{"formula": "chalcopyrite GaAlP2", "case": "H_{i} defect", "xc": "r²SCAN+rVV10", "volume occupied by a single inserted H atom [Å³]": 8.2, "H-induced change in net cell magnetic moment (one atom added) [Bohr magnetons]": 0.00}
{"formula": "Na2Mn2Si2O7", "sg": "No. 14", "case": "V_{O}^0 defect, oxygen-rich environment", "xc": "r²SCAN+U", "formation energy E_f [eV]": 5.55}
{"formula": "Na15CuMo8O32", "sg": "No. 166", "xc": "HSE06", "bandgap calculated with spin–orbit coupling (SOC) [eV]": 3.15}
{"formula": "LiTiW3Si8N16", "sg": "No. 194", "xc": "r2SCAN", "formation energy per atom [eV per atom]": -1.14}
{"formula": "SrCuMgGaSe4", "sg": "I-4", "xc": "r2SCAN", "B_0 [GPa]": 46}
{"formula": "Sr2MgWO6", "sg": "No. 87", "xc": "a hybrid's calculation of manganese's light (HSE06 ΔSCF on r²SCAN+U's structure, scaled to measurement)", "remark": "relaxed in a mixed state, so perhaps too high", "Mn²⁺ emission energy [eV]": 1.37}
{"formula": "LiTiV2N4", "sg": "No. 65", "xc": "PBEsol", "crystal density [g/cm3]": 5.23, "energy relative to competing phases [meV/atom]": 69, "DOS at the Fermi level [per eV per atom]": 0.43}
{"formula": "KNaBa7Al12O24Te", "sg": "No. 160", "xc": "DD-r²SCANH with spin-orbit coupling", "calculated band gap E_g [eV]": 2.43}
{"formula": "CsPt3In5Ga", "sg": "No. 164", "xc": "r²SCAN+rVV10", "total magnetic moment per atom [μB per atom]": 0.00}
{"formula": "Cr3Ge2O7Cl3", "sg": "No. 160", "case": "(11-20) face", "xc": "r²SCAN+U+rVV10", "surface formation energy [J m-2]": 0.99}
{"formula": "GaAl3Sb2As2", "sg": "No. 5", "xc": "r²SCAN+rVV10", "total magnetic moment per atom [μB per atom]": 0.00}
{"formula": "LiCd4Zn6InS12", "sg": "No. 10", "xc": "r²SCAN+rVV10", "crystal density [g/cm3]": 4.31, "energy relative to competing phases [meV/atom]": 48, "cohesive energy [eV per atom]": 3.25}